{"formula": "ordered Na0.25Li1.75Se", "sg": "P-43m", "xc": "WC", "m_e* [mₑ]": 0.40}
{"formula": "ordered Ga0.5Al0.5N", "sg": "P3m1", "xc": "PET-MAD-S 1.6 (machine-learned potential)", "mean atomic volume [Å³ per atom]": 10.9}
{"formula": "YRu2Si2", "sg": "I4/mmm", "xc": "PET-OMAD-S (machine-learned potential)", "remark": "without LO-TO splitting", "highest-frequency Γ mode without LO–TO splitting [1/cm]": 393}
{"formula": "HgTe", "sg": "F-43m", "case": "at 6 GPa", "xc": "r²SCAN", "unit-cell parameter a [Å]": 6.336, "density [g/cm3]": 8.571, "average nearest-neighbor distance [Å]": 2.743, "d_min(Hg–first shell) [Å]": 2.743, "distance from Hg to its farthest first-shell neighbor [Å]": 2.743, "volume strain ε_V [%]": -10.64, "experimental value": "HgTe (F-43m) at ambient pressure: density 8.079 g/cm³ (single crystal, 290 K); HgTe (sphalerite, F-43m) at ambient pressure: a = 6.46 Å (298 K)"}
{"formula": "GaBNP", "sg": "P3m1", "case": "+2.4% biaxial strain in the (0001) plane", "xc": "GGA-PBE", "mean atomic volume [Å³ per atom]": 12.6}
{"formula": "magnesium silicide Mg2Si", "sg": "Fm-3m", "xc": "GW (G₀W₀@PBE)", "computed VBM–CBM gap [eV]": 0.54, "experimental value": "band gap 0.77 eV (cubic)"}
{"formula": "tantalum vanadium nitride TaVN", "sg": "P4/nmm", "xc": "PET-OMAD-S (machine-learned potential)", "G_H [GPa]": 153.9, "modulus of elasticity (Hill average) [GPa]": 387.7, "elastic modulus C11 [GPa]": 473.8, "elastic modulus C12 [GPa]": 235.3, "elastic modulus C13 [GPa]": 140.6, "elastic modulus C33 [GPa]": 452.8}
{"formula": "hexagonal NbB2", "xc": "PET-OMAD-S (machine-learned potential)", "compression modulus [GPa]": 253}
{"formula": "GaBP2", "sg": "P-4m2", "xc": "PET-MAD-S 1.6 (machine-learned potential)", "κ_l,avg (300 K) [W/m-K]": 95.01, "κ_L perpendicular to c at room temperature [W/m-K]": 108.4, "phonon thermal conductivity along the c-axis at room temperature [W/m-K]": 68.18, "average lattice thermal conductivity of the isotopically pure crystal at room temperature [W/m-K]": 103.5}
{"formula": "In2BP3", "sg": "I-4m2", "xc": "GGA-PBE", "formation enthalpy [eV per atom]": 0.05}
{"formula": "Li2O", "sg": "Fm-3m", "case": "+0.75% shear strain between [001] and [110]", "xc": "GGA-PBEsol", "average nearest-neighbor distance [Å]": 1.977, "d_min(Li–first shell) [Å]": 1.977, "distance from Li to its farthest first-shell neighbor [Å]": 1.991}
{"formula": "nickeline (NiAs)", "case": "+1% (0001) biaxial strain", "xc": "DFT-LDA", "mean atomic volume [Å³ per atom]": 13.7, "experimental value": "unstrained NiAs (P63/mmc): volume 14.07 Å³/atom (diffraction)"}